{"formula": "Ag₂Cu₂GaInSc₂", "sg": "P4̄m2", "case": "periodic 3/3 multilayer", "xc": "PBEsol", "V/N [Å³/atom]": 16.5}
{"formula": "HfOTi", "sg": "P2/m", "case": "periodic 1/1 multilayer", "xc": "PBEsol", "V/N [Å³/atom]": 13.5}
{"formula": "Ba₃SSeTe", "sg": "P2/c", "case": "periodic 2/2 multilayer", "xc": "r2SCAN", "V/N [Å³/atom]": 37.8}
{"formula": "Au₄LuMg₂YZn₄", "sg": "P2/c", "case": "periodic 2/2 multilayer", "xc": "PBEsol", "V/N [Å³/atom]": 18.2}
{"formula": "CdS₂Zn", "sg": "P4/mmm", "case": "periodic 3/3 multilayer", "xc": "PBEsol", "V/N [Å³/atom]": 17.9}
{"formula": "AlBe₄Ir", "sg": "F4̄3m", "xc": "PET-OMat-S (machine-learned potential)", "V/N [Å³/atom]": 9.5}
{"formula": "Au₂Cd₄Pd", "sg": "P4̄m2", "xc": "PET-MAD-S 1.6 (machine-learned potential)", "V/N [Å³/atom]": 19.9}
{"formula": "Ba4AgAuO4F2", "sg": "C2/m", "xc": "HSE06", "V/N [Å³/atom]": 22.8}
{"formula": "BiCoInNi", "sg": "Pmn2₁", "xc": "r2SCAN", "V/N [Å³/atom]": 17.9}
{"formula": "strontium oxide (SrO)", "sg": "P6₃/mmc", "xc": "rigid-ion Morse (force field)", "V/N [Å³/atom]": 17.2, "experiment": "SrO (Fm-3m): volume 17.01 Å³/atom (diffraction)"}
{"formula": "CsRhS₂", "sg": "R3̄m", "xc": "r2SCAN", "V/N [Å³/atom]": 22.4}
{"formula": "HgSeSn", "sg": "Cmme", "xc": "PET-OMat-S (machine-learned potential)", "V/N [Å³/atom]": 29.2}
{"formula": "Pb₃S₂Sn₃Te₄", "sg": "Pm", "xc": "PET-OMat-S (machine-learned potential)", "V/N [Å³/atom]": 31.9}
{"formula": "Ag₄GeS₂SiTe₄", "sg": "Cm", "case": "periodic 1/1 multilayer", "xc": "HSE06", "V/N [Å³/atom]": 27.6}
{"formula": "Na₂SSeSr", "sg": "P3̄m1", "case": "periodic 4/4 multilayer", "xc": "HSE06", "V/N [Å³/atom]": 26.2}
{"formula": "NiY", "sg": "P6₃/mmc", "xc": "r2SCAN", "V/N [Å³/atom]": 20.6, "experiment": "NiY (Pnma): volume 20.34 Å³/atom (diffraction)"}
{"formula": "HfS₂Se₂V", "sg": "P3̄m1", "case": "periodic 2/2 multilayer", "xc": "rVV10", "V/N [Å³/atom]": 21.6}
{"formula": "AuLaNi₂Y", "sg": "Amm2", "case": "periodic 1/1 multilayer", "xc": "PBEsol", "V/N [Å³/atom]": 19.5}
{"formula": "Hf₂Pt₃Rh₃Zr₄", "sg": "Pmmm", "case": "periodic 1/1 multilayer", "xc": "PET-MAD-S 1.6 (machine-learned potential)", "V/N [Å³/atom]": 18.5}
{"formula": "HfNb₂Sc", "sg": "Cmm2", "xc": "vdW-DF2", "V/N [Å³/atom]": 21.5}
{"formula": "Ge₄N₄OS", "sg": "Cm", "xc": "PBEsol", "V/N [Å³/atom]": 14.6}
{"formula": "CN₂Ti₆", "sg": "P3̄1m", "xc": "HSE06", "remark": "doubtful", "V/N [Å³/atom]": 12.4}
{"formula": "Co₂CuGa₂Ti", "sg": "Amm2", "xc": "r2SCAN", "V/N [Å³/atom]": 12.4}
{"formula": "CsAuSe", "sg": "Cmcm", "xc": "PET-OMAD-S (machine-learned potential)", "V/N [Å³/atom]": 35.1, "experiment": "volume 35.34 Å³/atom (diffraction)"}